Simulation summary

Calculations on gaseous MoFCl5 (name: pentachlorofluoromolybdenum) with ωB97M-V//ωB97X-D3(BJ) yield an energy of the optimised cation relative to the vertically ionised molecule of -1.20 eV and an energy of the optimised anion relative to the vertically formed anion of -0.26 eV.

With GGA-PBEsol, we obtain for (Mg, Hf)-codoped w-AlN with Mg on 16.7% and Hf on 16.7% of cation sites (zero stress, one Al₃₂Mg₈Hf₈N₄₈ special quasirandom structure (SQS)) (remark: the same calculation in r2SCAN+rVV10 missed its lab check) a squared thickness-mode coupling factor k_t² of 20.2 %.

Calculations on [Ru(H₂O)₆]^3+ + C₂O₄^2- = [Ru(C₂O₄)(H₂O)₄]^+ + 2 H₂O (aqueous) (ligand, in any protonation state: oxalate) with r2SCAN-D4/SMD//B3LYP-D4 with 12 explicit outer waters (remark: the same calculation in ωB97M-V/SMD missed its lab check; the method's mean absolute error on like measurements is 1.9 log units) yield a log stability constant (log₁₀ K) at 25 °C of 13.9.

Calculations on splitting of chemisorbed SiHBr₃ into adsorbed SiHBr₂ and a bromine adatom on Si-terminated WSi₂(112) with the tetragonal structure with RPBE//rev-vdW-DF2 (remark: the reactant is unbound in this method, so this means little) yield an activation energy from the adsorbed reactant of 0.52 eV.

With optB88-vdW//rev-vdW-DF2, we obtain for zinc-blende BP in F-43m (remark: on a k-mesh that can miss the band edges) a computed E_gap of 1.40 eV. In the lab, it shows a band gap of 2.0 eV (300 K).

Calculations on a vacancy–fluorine defect pair (Va_Ga–F_N) in α-gallium nitride (overall spin moment 2 μB when the defect charge is +1, 1 μB when it is 0) with HISS (remark: the spin is unsure; such values missed their lab check) yield a photon energy of vertical emission on electron capture at charge +1, if radiative of 1.76 eV, a vertical photoionisation energy for electron release from charge state 0 of 3.22 eV, a classical (Franck-Condon) emission energy for radiative hole capture at charge 0 of 0.84 eV and a vertical hole photoionization energy of the defect in charge state +1 of 2.30 eV.

With one-shot HSE06 on r2SCAN+rVV10 orbitals and geometries, we obtain for a slab model of the orthorhombic Pca21 HfO₂ (101) surface (free-standing, 4 cation layers) (polar axis [001], no adsorbates) (remark: not checked against measurements) a total energy of the corresponding bulk phase relative to the bulk m-phase (P21/c) of 71.9 meV per cation.

Calculations on interstitial Cu in amorphous SiO₂ (charge 0 e, most stable site in each amorphous cell, cell-averaged) with DD-PBE0 on r2SCAN geometries (remark: not checked against measurements; a learned potential made the glass; this method may prefer other sites) yield a solution energy with a gas-phase Cu atom as reference of 0.37 eV.

Calculations on Ni at the (101̄2)[12̄10] symmetric tilt grain boundary of hcp Ru (substituted for the most compressed Ru atom, one solute atom per 0.69 nm² of grain boundary) with r²SCAN (remark: this method missed its lab check) yield a segregation energy from substitutional solution in bulk ruthenium (negative when the solute is bound) of -0.56 eV.

Calculations on the surface reaction MoOF_ads → MoF_ads + O_ads on single-crystal Mo(110) with RPBE//rev-vdW-DF2 (remark: this method puts whole depositions too far uphill) yield a ΔE of reaction with adsorbates at infinite separation of -0.21 eV.

With HSE, we obtain for substitutional hafnium on the titanium site in rutile (titanium dioxide) (remark: this charge state isn't settled) a nearest-neighbour distance dNN of Hf (neighbour: O), charge +2 of 1.96 Å, a Δr(Hf) from the lattice site, q = +2 of 0.39 Å, a nearest-neighbour distance dNN of Hf (neighbour: O), charge 0 of 2.06 Å and a Δr(Hf) from the lattice site, q = 0 of 0.00 Å.

With r2SCAN on r2SCAN+rVV10 geometries, we obtain for one HF molecule in hydrogenated amorphous carbon (a-C:H, 36 at.% H, C₉₆H₅₄ cell) (remark: not checked against measurements; the glass is a bond-switching model) a median lowest-site insertion energy E_ins (5 cells, free-gas reference, negative = bound) of -0.43 eV.